Computed values

When copper replacing nickel (CuNi) in LiNbO3-type nickel titanate (1/8 substitution) is calculated with TPSSh (remark: not the ground state), the calculated widest gap near the Fermi level is 1.655 eV, the calculated gap between filled and empty levels is 0.000 eV, the net spin moment of the cell is 15 μB and the largest spin moment on one atom is 1.639 μB.

We ran hybrid DFT (HSE06) on the TlCNS(010) surface in Pbcm (d_slab = 6.7 Å) and found that its electron affinity is 3.2 eV.

When Cr2Ir in Fd-3m is calculated with vdW-DF-cx, the density of states within about 0.4 eV of the Fermi level is 0.829 states/eV per atom.

We ran r2SCAN+D3(BJ) on Zr2TaSnSe8 in Pm and found that its mean spacing of the layers is 6.168 Å.

We ran hybrid DFT (HSE06) on the BaAg2GeS4(001) surface in I222 (d_slab = 4.0 Å) and found that its calculated smallest direct gap is 3.167 eV.

We ran optB88-vdW on a neutral vacant hydrogen site (VH) in YHBrI in R3m (28-atom simulation cell) and found that its net spin moment of the cell is 1 μB and its largest spin moment on one atom is 0.247 μB.

When zirconium disilicide (ZrSi2) in C2/c is calculated with r2SCAN+SOC, the density of states within about 0.4 eV of the Fermi level is 0.246 states/eV per atom.

When the SrCu2Si2(100) surface in I4/mmm (d_slab = 4.1 Å) is calculated with DFT (r2SCAN), the work function is 3.4 eV.

When Ca2Cu4Ga3Si in P-4m2 is calculated with hybrid DFT (HSE06), the formation energy is -0.3 eV/atom.

When the Cu2ZnO3(100) surface in Pmmn (d_slab = 7.8 Å) is calculated with WC, the electron affinity is 4.7 eV.

We ran TM on the Sc4C2SbTe(11-20) surface in P-6m2 (d_slab = 8.6 Å) (remark: doubtful: it includes the strain energy of another functional's geometry) and found that its surface energy is 1.5 J/m2.

When iron replacing manganese (FeMn) in Cd2MnHgTe4 in Pmm2 (1/4 substitution) is calculated with DFT-PBEsol (remark: doubtful), the calculated widest gap near the Fermi level is 0.201 eV.

When Mn7Fe in Fm-3m is calculated with DFT (r2SCAN), the density of states within about 0.4 eV of the Fermi level is 1.251 states/eV per atom, the spin polarisation near the Fermi level is 14.18 % and the largest spin moment on one atom is 1.776 μB.

We ran DFT-PBEsol on the In4GaP5(100) surface in I-4 (d_slab = 9.1 Å) and found that its calculated band gap is 0.9 eV. Experiment gives bulk Ga0.2In0.8P (alloy, F-43m) a band gap of 1.54 eV (single crystal, 300 K, direct, absorption).

When Hf2W2C3Si in P63/mmc is calculated with DFT (LDA), the density of states within about 0.4 eV of the Fermi level is 0.358 states/eV per atom.

We ran DFT-PBEsol on zirconium nitride (ZrN) in P-62m and found that its volume is 13 Å³/atom. Experiment gives ZrN (Fm-3m) a volume of 11.99 Å³/atom (diffraction).